When cristobalite-type PNO [I212121] is calculated with r2SCAN+D4 (remark: without LO-TO splitting), the top zone-centre optical mode is 1278 1/cm. When MgGePAs [I212121] is calculated with GGA-PBEsol (remark: doubtful), the low-frequency dielectric constant is 13.2. When InTiPt6 [P4/mmm] is calculated with SevenNet-0 (machine-learned potential), the frequency of the lowest Γ-point optical mode (negative values denote imaginary frequencies) is 52.84 1/cm. We ran HSE12 on Ca2Pt5AuAl4 [Cmmm] (uniaxially strained by -0.75% along [001]) and found that its volume per atom is 17.8 Å^3/atom. When NdInOSe2 [P4/nmm] (P = 4.5 GPa) is calculated with BEEF-vdW, the net magnetization is 0.59 μB per atom. We ran rev-vdW-DF2 on trigonal Se (remark: without LO-TO splitting) and found that its top zone-centre optical mode is 197 1/cm. In experiments on it, the highest zone-centre phonon is 233 cm⁻¹ (trigonal, vibrational spectroscopy). When BiAsTe3 [Cm] is calculated with HSE06+D3(BJ), the volume per atom is 29.8 Å^3/atom. We ran OFR2 on ZrPtCu2 [P4/mmm] (remark: doubtful) and found that its mean magnitude of the group velocity on the Fermi surface is 2.726 10⁵ m/s. When TeBr3 [Cm] is calculated with optB88-vdW, the frequency of the lowest Γ-point optical mode (negative values denote imaginary frequencies) is 27.86 1/cm. We ran optB88-vdW on Ba3STe2 [P-3m1] and found that its directionally averaged hole effective mass (harmonic mean) is 0.443 m_e. When CaAg2In [Fm-3m] (P = 3 GPa) is calculated with PET-MAD-S 1.6 (machine-learned potential), the volume per atom is 20.5 Å^3/atom. We ran WC on GaO [F-43m] and found that its E_f is -1.10 eV atom⁻¹. When Cu4Sn [I4/m] (-1.6% biaxial strain parallel to (001)) is calculated with r²SCAN, the out-of-plane strain normal to (001) is 1.960 %. We ran SCAN on Pt (+3% axial strain along [001] at fixed cross-section) and found that its in-plane ρ0 × λ (⊥ c) is 3.588 10⁻¹⁶ Ω m², its (ρλ)_c is 3.684 10⁻¹⁶ Ω m², its E_strained − E_unstrained is 13.40 meV atom⁻¹ and its uniaxial tensile stress (negative in compression) is 9.660 GPa. We ran MACE-MPA-0 (machine-learned potential) on A15 Ta3Au [Pm-3n] (ε_biax = +1% in the (001) plane, all other strains zero) and found that its E_strained − E_unstrained is 3.987 meV atom⁻¹ and its direction-averaged in-plane stress σip (positive for tension) is 3.646 GPa. When Ti2CuAg3 [P-6m2] (+0.75% biaxial strain parallel to (11-20)) is calculated with HSE03, the DOS near EF (about ±0.2 eV) is 0.642 states/eV per atom, the E_strained − E_unstrained is 1.147 meV atom⁻¹ and the direction-averaged in-plane stress σip (positive for tension) is 1.426 GPa. When CsO3Cl [R3m] is calculated with HSE06+BSE, the lowest direct exciton binding energy is 3.026 eV, the EX (lowest bright state) is 4.975 eV and the n at 589 nm including e–h interaction is 1.659. As measured, it has a refractive index of 1.508 (powder, at 589 nm, along c, grain immersion in white light). When LaSeF [P63/mmc] is calculated with HSE, the calculated direct band gap is 2.629 eV. Experiment gives it a band gap of 2.81 eV (powder, diffuse reflectance). When PbSn4SeTe4 [I4mm] (+1% biaxial strain parallel to (100)) is calculated with N12, the calculated direct band gap is 0.307 eV. We ran GGA-PBEsol on Mg3PdGa2Al3 [P-62m] and found that its DOS near EF (about ±0.2 eV) is 0.342 states/eV per atom. When NaAuHPS4 [P1] is calculated with HSE, the E_f is -0.45 eV atom⁻¹. We ran GGA-PBEsol on BaV2PdO8 [P-3] and found that its volume per atom is 14.0 Å^3/atom. We ran r2SCAN+rVV10 on PdGeS4 [P2/m] (P = 2 GPa) and found that its volume per atom is 18.7 Å^3/atom. When HgMoN2 [P63mc] is calculated with HSE, the volume per atom is 12.1 Å^3/atom.